Formula & Symmetry & System & Theory & Remark & Result & experiment \\
\hline
VSe$_{2}$ (vanadium(IV) selenide) & #136 & - & LDA & - & near-Fermi-level density of states (DOS, window half-width ≈ 0.2 eV) 0.919 states/eV per atom; max. atomic spin moment m$_{s}$ 0.000 μB; spin polarisation in the vicinity of the Fermi level 8.25 % & - \\
ZnCd3STe3 & R3m & - & HSE06 & - & cell volume per atom 31.1 Å³ per atom & - \\
RbLiTe & P4/nmm & - & PET-OMat-S (machine-learned potential) & - & elastic stiffness c44 8.48 GPa; Poisson's ratio ν$_{H}$ in the Hill approximation 0.251; longitudinal wave velocity of the polycrystalline aggregate 2.928 km s⁻¹; polycrystalline transverse sound velocity 1.688 km s⁻¹; Debye temperature Θ$_{D}$ from the average sound velocity 174.1 K & - \\
Cd$_{5}$Be$_{3}$Se$_{4}$Te$_{4}$ & #160 & - & PBEsol & doubtful: the gap is so narrow that the bands may be inverted & hole eff. mass (directional harmonic avg.) 0.246 m_e & - \\
Hf3S4Se2 & P3m1 & - & evGW0@r2SCAN & - & calculated band gap 1.71 eV & - \\
YSH & #194 & +2% (11$\bar{2}$0) biaxial strain, out-of-plane dimension fixed & HSE06 & - & calculated E$_{g}$ (direct) 2.902 eV; strain energy per atom 8.420 meV per atom; average in-plane normal stress (+ tensile, − compressive) 4.282 GPa & - \\
RbLiCdS$_{2}$ & #119 & - & PET-MAD-S 1.6+D3(BJ) (machine-learned potential) & - & bulk modulus 29 GPa & - \\
PbBe2ZnSe4 & Pm & - & HSE06 & without LO-TO splitting & highest-frequency Γ mode without LO–TO splitting 493 1/cm & - \\
MoCo3 & Pmmn & - & AM05 & doubtful: it includes the strain energy of another functional's geometry & ΔH$_{f}$ -0.08 eV/atom & MoCo3 (P63/mmc): formation enthalpy = -21.2 kJ/mol (298 K, solid-electrolyte emf data) \\
Gd2Co2Si5Ge & Amm2 & - & PBEsol & - & bulk modulus 128 GPa & - \\
ottemannite ditin trisulfide & #62 & -1% (001) biaxial strain & rVV10 & - & cell volume per atom 24.3 Å³ per atom & unstrained Sn2S3 (Pnma): volume = 23.28 Å³/atom (diffraction) \\
HfRu2In & Fm-3m & - & r2SCAN & - & unit cell dimension a 6.422 angstrom; mass density 12.42 g/cm3; mean nearest-neighbour (NN) spacing 2.781 angstrom & - \\
SrCaZr$_{2}$O$_{6}$ & #44 & - & rigid-ion Morse (force field) & - & bulk modulus 174 GPa & - \\
Te & R-3 & at 1 GPa & PET-OMAD-S (machine-learned potential) & without LO-TO splitting & highest-frequency Γ mode without LO–TO splitting 128 1/cm & Te (phase not stated) at ambient pressure: highest zone-centre phonon = 142 cm⁻¹ (single crystal, 300 K, transverse mode, E perpendicular to c, infrared reflectivity oscillator fit) \\
GaAl$_{4}$BN$_{6}$ & #8 & - & PET-MAD-S 1.6 (machine-learned potential) & without LO-TO splitting & highest-frequency Γ mode without LO–TO splitting 979 1/cm & - \\
CsCl-type AuMg & - & - & HSE06 & - & calculated band gap 0.00 eV & - \\
CaLa2Zn & P4/mmm & - & PBEsol & - & near-Fermi-level density of states (DOS, window half-width ≈ 0.2 eV) 1.132 states/eV per atom; average Fermi velocity 2.453 10⁵ m/s; G$_{VRH}$ 16.33 GPa; polycrystalline Young's modulus (Hill) 40.88 GPa; elastic stiffness c11 52.22 GPa; elastic stiffness c12 27.45 GPa & - \\
wurtzite germanium carbide & #186 & - & PET-OMAD-S (machine-learned potential) & - & bulk modulus 177 GPa & - \\
SrSi$_{4}$O$_{9}$ & #188 & - & rigid-ion Morse (force field) & - & G$_{VRH}$ 26.89 GPa; polycrystalline Young's modulus (Hill) 75.09 GPa; elastic stiffness c11 185.0 GPa; elastic stiffness c12 60.59 GPa; elastic stiffness c13 83.37 GPa; elastic stiffness c33 292.6 GPa & - \\
MoPt$_{2}$ & #139 & cell parameters taken from TaPt$_{2}$ & GAM & doubtful: the average over energy may be far from the value at the Fermi level itself, and can even change the other way & near-Fermi-level density of states (DOS, window half-width ≈ 0.2 eV) 0.981 states/eV per atom & - \\
Rh3CuNi4 & P4/mmm & - & LDA & - & near-Fermi-level density of states (DOS, window half-width ≈ 0.2 eV) 1.831 states/eV per atom; max. atomic spin moment m$_{s}$ 0.000 μB & - \\
Ti (titanium) & #223 & - & TM & - & near-Fermi-level density of states (DOS, window half-width ≈ 0.2 eV) 2.082 states/eV per atom; spin polarisation in the vicinity of the Fermi level -21.79 %; max. atomic spin moment m$_{s}$ 0.527 μB & - \\
Pd$_{3}$InSnBi & #146 & - & MACE-MPA-0 (machine-learned potential) & - & G$_{VRH}$ 8.53 GPa; polycrystalline Young's modulus (Hill) 24.58 GPa; elastic stiffness c11 72.50 GPa; elastic stiffness c12 65.23 GPa; elastic stiffness c13 82.30 GPa; elastic stiffness c33 111.0 GPa & - \\
SrPtGa2Si & I4mm & - & PBEsol & - & bulk resistivity × MFP, basal plane 12.22 10⁻¹⁶ Ω m²; ρ$_{0λ}$ along c 14.35 10⁻¹⁶ Ω m²; Poisson's ratio ν$_{H}$ in the Hill approximation 0.327; longitudinal wave velocity of the polycrystalline aggregate 4.128 km s⁻¹; polycrystalline transverse sound velocity 2.092 km s⁻¹; Debye temperature Θ$_{D}$ from the average sound velocity 259.8 K & - \\